1. CuPtOCl2 (C2/c, No. 15), on the lattice of PdPtOCl2: PBEsol+DMFT largest long-lived d-shell local moment in the paramagnetic state 0.003 μB, maximum equal-time d-shell moment 0.160 μB, m*/m_band 1.000
2. ZrS (P4/nmm), +2% uniaxial strain along [100]: vdW-DF3-opt1 volume 17.7 Å3/atom; vs measured: unstrained ZrS (P4/nmm): volume = 19.88 Å³/atom (diffraction)